{"formula": "wurtz-stannite CZSiS", "case": "on the r2SCAN structure", "xc": "TASK", "computed least direct gap [eV]": 2.51, "expt.": "smallest direct gap = 3.32 eV (wurtz-stannite, 300 K)"}
{"formula": "chalcopyrite zinc germanium diarsenide", "xc": "AM05", "elastic constant C33 [GPa]": 103, "elastic constant C44 [GPa]": 52.8, "elastic constant C66 [GPa]": 52.0}
{"formula": "cassiterite (tin(IV) oxide)", "xc": "DFT-PBEsol", "isotropic shear modulus [GPa]": 88.4, "isotropic Young's modulus [GPa]": 230, "isotropic Poisson's ratio": 0.300, "elastic constant C11 [GPa]": 230, "elastic constant C12 [GPa]": 161, "elastic constant C13 [GPa]": 143, "expt.": "shear modulus = 101.67 GPa (rutile, 298 K, Hill average from single-crystal constants, ultrasonic pulse), Young's modulus = 263 GPa (298 K), Poisson's ratio = 0.29 (298 K), C11 = 261.7 GPa (cassiterite (rutile structure), 298 K), C12 = 177 GPa (single crystal, ultrasonic pulse superposition), C13 = 156 GPa (single crystal, ultrasonic pulse superposition)"}
{"formula": "copper(II) aluminate", "sg": "Fd-3m, #227", "xc": "rev-vdW-DF2", "spin moment of Cu [μB]": 0.61}